DFT results

compound & symmetry & system & method & remark & result & measured \\
\hline
NbB₃O₆ & Pm & - & DFT-r2SCAN & - & density 2.90 g/cm³; energy above competing phases 138 meV/atom; cohesive energy 6.64 eV/atom & - \\
CsBa2Mo2ReO12 & C2/c & - & DFT-r2SCAN & - & volume 18.0 Å³/atom & - \\
PbIn₁₅Te₈S₁₆ & Cm & - & HSEsol & - & energy of formation -0.54 eV/atom & - \\
Na₂Th₂Ir₅Si₅ & P4/nmm & - & DFT-r2SCAN & - & energy of formation -0.94 eV/atom & - \\
Y3Zr4O12F & R3 & - & DFT-HSE06 & - & energy of formation -3.71 eV/atom & - \\
YPu₂ & P6/mmm & - & DFT-r2SCAN & - & bulk modulus 43 GPa & - \\
GePH₄Cl₃ & R3m & - & r2SCAN+rVV10 & - & energy of formation -0.53 eV/atom & - \\
TiSi₂O₆ & C2/c & - & DFT-r2SCAN & - & bulk modulus 114 GPa & - \\
TaMnCoAl & F4̄3m & - & DFT-r2SCAN & - & energy of formation -0.31 eV/atom & - \\
RhCu2Be3 & P-3m1 & - & DFT-r2SCAN & - & energy of formation -0.30 eV/atom & - \\
TaWFeCoGeSi & P1 & - & TASK & - & computed excess of the least direct gap over the band gap in TASK 0.14 eV & - \\
NaSr₄GdYAl(BO₃)₆ & P1 & - & DFT-r2SCAN & - & shear modulus 46 GPa & - \\
Ba₂CeYTi₂N₆ & P2₁ & - & DFT-r2SCAN & the magnetic order is undecided & largest atomic moment 0.88 μB; magnetisation 0.06 T; lead of parallel spins over the best other order -1 meV per magnetic atom & - \\
Cs₂MgAuAs & P6₃/mmc & elements: metals & DFT-r2SCAN & - & energy of the cheapest swap of two unlike atoms 1.23 eV & - \\
Fe2O3 & C2/m & - & DFT-HSE06 & - & volume 13.8 Å³/atom & Fe2O3 (R-3c): volume = 10.06 Å³/atom (diffraction) \\
MgVS2 & R-3m & - & r2SCAN+rVV10 & - & density 3.47 g/cm³; energy above competing phases 65 meV/atom; cohesive energy 4.68 eV/atom & - \\